Calculated properties

* orthorhombic GaAl$_{4}$Sb$_{5}$ (gallium aluminum antimonide) (space group Imm2): PBEsol volume 29.1 Å³ per atom
* tetragonal ScAlN$_{2}$ (scandium aluminum nitride) (space group P-4m2), under 1.5 GPa: PET-MAD-S 1.6 (machine-learned potential) volume 12.3 Å³ per atom
* Cu3Au-type InNi$_{3}$, ε_[110] = -1%, uniaxial: PBEsol volume 12.4 Å³ per atom
* rhombohedral RbKPtH$_{2}$ (rubidium potassium platinum hydride) (space group R3m): LDA volume 24.3 Å³ per atom
* tetragonal InCuSiTe$_{4}$ (space group I-4): HSE06 volume 31.9 Å³ per atom
* anti-CdI2-type Ti$_{2}$O: r2SCAN volume 12.1 Å³ per atom
* cubic Cs$_{2}$SrCaCl$_{6}$ (cesium strontium calcium chloride) (space group Fm-3m): r2SCAN volume 33.9 Å³ per atom
* VAl (space group Cmmm): r2SCAN+D3(BJ)-ATM volume 13.9 Å³ per atom
* tetragonal MgCdSe$_{2}$ (magnesium cadmium selenide) (space group I-42d): PBEsol volume 27.2 Å³ per atom
* AlN (space group Fm-3m), -1.2% biaxial strain in the (001) plane: r2SCAN volume 8.1 Å³ per atom [measured: unstrained AlN (P63mc): volume 10.43 Å³/atom (diffraction)]
* tetragonal SnHf$_{2}$SiO$_{8}$ (space group I-4m2): revTPSS volume 12.0 Å³ per atom
* tetragonal PbCdAgNaO$_{4}$ (space group I-4): r2SCAN volume 16.8 Å³ per atom